RaHfSe3 (Pnma)
functional: DFT (r2SCAN)
computed band gap: 0.44 eV

dimanganese silicate (Pnma)
functional: r2SCAN+U
overpotential of oxygen evolution: 0.48 V
free energy of the step from OH to O: 1.71 eV
free energy of adsorbed OH: 0.53 eV
distance from 1.6 eV of the free energy of the step from OH to O: 0.11 eV

Sr2BiInS5 (Cmc21)
functional: r2SCAN+rVV10
shear modulus: 26 GPa
Young's modulus: 66 GPa

copper(I) arsenide (P6_3/mmc)
functional: DFT (r2SCAN)
density: 8.60 g/cm³
energy above competing phases: 59 meV/atom
cohesive energy: 3.58 eV/atom
states at Fermi level: 0.24 per eV per atom
experimental value: Cu3As (cubic, I-43d): density = 8 g/cm³

(001)-oriented TlBa4In3O10 surface (Pma2)
functional: DFT (r2SCAN)
remark: may be polar
surface energy: 1.05 J/m2

Rb6PtAu5SnSb3 (Pm)
functional: r2SCAN+rVV10
formation energy: -0.41 eV/atom

(20-1)-oriented TiGe3O8 surface (C2/m)
functional: DFT (r2SCAN)
ionization potential: 8.11 eV

Sr3VO4N (P21/c)
functional: DFT (r2SCAN)
shear modulus: 44 GPa
Young's modulus: 106 GPa

Cs12Ag5BiCuV5Te20Se4 (F222)
functional: r2SCAN+rVV10
magnetic moment: 0.00 μB/atom

AlGeTe (P3m1)
functional: r2SCAN+rVV10
formation energy: -0.13 eV/atom

Fe4GeAs (P-62m)
functional: DFT (r2SCAN)
bulk modulus: 79 GPa

Sc2Zr8O19 (P-4m2)
functional: G0W0@r2SCAN
computed band gap by G0W0: 4.80 eV

caesium ferrate (Pnma), element: O
functional: r2SCAN+U
energy of a vacancy of O in a face: 1.08 eV

Sr3Ru3O13 (P-1)
functional: DFT (r2SCAN)
volume: 15.1 Å³/atom

Sr2Nd2O5 (Cmcm)
functional: DFT (r2SCAN)
volume: 16.8 Å³/atom

ErTa7O19 (P-6c2)
functional: DFT (r2SCAN)
formation energy: -3.20 eV/atom

(100)-oriented HgBeSiO4 surface (I-4)
functional: DFT (r2SCAN)
remark: may be polar
surface energy: 1.95 J/m2

Th2Ir2In (Cmmm)
functional: DFT (r2SCAN)
volume: 24.3 Å³/atom

NaSrAlH2F4 (P3)
functional: r2SCAN+rVV10
density: 3.25 g/cm³
energy above competing phases: 36 meV/atom
cohesive energy: 4.37 eV/atom

HgBeO2 (I-42d)
functional: DD-r2SCANH with spin-orbit coupling
computed band gap: 1.60 eV

Ti12Co13ZnAl33 (P4/mmm)
functional: DFT (r2SCAN)
bulk modulus: 147 GPa

MnNi2ZnN (P4/mmm)
functional: DFT (r2SCAN)
largest atomic moment: 3.02 μB
magnetisation: 0.00 T
size of the spin polarisation at Fermi level: 0.00 %
lead of parallel spins over the best other order: -68 meV per magnetic atom

LuB (Cmcm)
functional: DFT (r2SCAN)
magnetic moment: 0.00 μB/atom

BaCaSiO4 (Pnma)
functional: an estimate of Ce³⁺'s light (PBEsol ΔSCF and a learned potential's force constants)
estimated Stokes shift of Ce³⁺: 0.31 eV
estimated width of each of Ce³⁺'s two emission bands at 300 K: 235 meV